NiPdSi2O8 (Imm2) by HSE06 hybrid DFT (remark: doubtful) → calculated electronic band gap 1.25 eV
C4H9NO4Se (Pc) by HSE06+D3 → average of the 2 shortest interatomic distances from the Se site 1.932 Å
rubidium hexafluorobromate(V) (R-3m) by DFT (PBEsol) (remark: doubtful) → cell parameter a 5.582 Å, unit-cell edge length c 15.39 Å, average of the 12 shortest interatomic distances from the Rb site 3.154 Å
MnNi2As (P4/mmm) by r2SCAN meta-GGA (remark: doubtful) → volume per atom 12.2 A^3/atom
L12 Fe3Ga by DFT (PBEsol) → volume per atom 11.6 A^3/atom; vs observed: volume = 12.67 Å³/atom (diffraction)
RhPt2Cu4Ni (I4/mmm), under biaxial strain of -0.5% in the (001) plane by MN15-L → near-Fermi-level density of states (DOS, window half-width ≈ 0.2 eV) 1.197 states/eV per atom
Zn2Si (Fm-3m) by DFT-LDA → calculated electronic band gap 0.00 eV
Mn2Co4SiGe (P4/mmm) by r2SCAN-L → magnetization M 1.25 μ_B/atom
Li10SiP2Se12 (P4_2mc), under uniaxial strain of +1% in the [100] direction by HSE06 hybrid DFT → calculated lowest direct bandgap 2.561 eV, strain energy Es 0.180 meV/atom, uniaxial stress (+ tensile, − compressive) 0.251 GPa
ZrMoS4 (C2/m) by r2SCAN+D3(BJ) → ρ 4.400 g/cm3, average distance from each atom to its closest neighbor 2.460 Å, cell parameter a 13.03 Å, unit cell dimension b 3.423 Å, unit-cell edge length c 5.961 Å, angle between the a and c axes of the conventional cell 116.5 deg
In4Pb (P-3m1) by WC → volume per atom 27.2 A^3/atom
TiTe2 (P63/mmc) by r2SCAN+rVV10 (remark: doubtful: it includes the strain energy of another functional's geometry) → formation enthalpy -0.72 eV atom⁻¹; vs observed: TiTe2 (P-3m1): formation enthalpy = -50.9 kcal/mol, or -0.736 eV/atom
Ga4AlAsP4 (Imm2), under +4.5% shear between [100] and [010] by HSE06 hybrid DFT → calculated lowest direct bandgap 2.096 eV, strain energy Es 5.078 meV/atom, τ_shear 1.730 GPa
Ca2AuO2Cl (R-3m), -2% biaxial strain in the (0001) plane by MS0 → strain energy Es 6.788 meV/atom, mean in-plane normal stress in the tension-positive convention -2.718 GPa
AlB2N2As (P3m1) by rSCAN → volume per atom 10.0 A^3/atom
Mn3FeB3C (Pm), under biaxial strain of +2.4% in the (001) plane by PBEsol+DMFT → long-time d-shell moment in the paramagnet (maximum over sites) 1.250 Bohr magnetons, instantaneous d-shell moment (maximum over sites) 2.234 Bohr magnetons, mass enhancement m*/m 2.578